Pd9Te4 (P21/c): calculated and measured properties

### Density
| source | value | notes |
|---|---|---|
| r²SCAN | 10.29 g/cm³ | calculated |
| measured | 10.62 g/cm³ | telluropalladinite, calculated from X-ray cell |
| measured | 10.25 g/cm³ | telluropalladinite, directly measured, synthetic sample |

### Volume
| source | value | notes |
|---|---|---|
| r²SCAN | 18.22 Å³/atom | calculated |
| measured | 17.66 Å³/atom | diffraction |